Computed values

r2SCAN+rVV10 predicts that MoReSe3Te [P3m1] (at 6 GPa) has a theoretical electronic band gap of 0.0 eV. Measurements on Al0.5Ga1.5O3 (alloy, monoclinic beta, C2/m) find a band gap of 5.15 eV (film, XPS energy loss onset). revPBE predicts that Ga3AlO6 [R3] (+1.5% uniaxial strain along [0001]) has a theoretical electronic band gap of 3.2 eV. HSEsol predicts that TaVO5 [P2/m] (+1% biaxial strain in the (001) plane) has a theoretical electronic band gap of 2.0 eV. HSE06@PBE gives trigonal MgZn2Te3 [P3m1] (under biaxial strain of +1.6% in the (11-20) plane, other dimensions fixed) a theoretical electronic band gap of 1.9 eV. Experiment gives unstrained MoGe2 (phase not stated) a band gap of 0 eV (metallic, no gap). GGA-PBEsol gives alpha-MoGe2 (+1.5% (001) biaxial strain) a theoretical electronic band gap of 0.0 eV. PBE0@PBE predicts that rhombohedral Al5BN6 [R3] (+1% (0001) biaxial strain) has a theoretical electronic band gap of 6.2 eV. RPBE predicts that Ga2Al2As3Bi [Pm] (+1% uniaxial strain along [100], other dimensions held) has a theoretical electronic band gap of 0.0 eV. non-SCC DFTB+LJ (tight binding) gives a free-standing 2D crystal of MoS2 (uniaxially strained by +1% along a shortest lattice vector) a theoretical electronic band gap of 1.2 eV.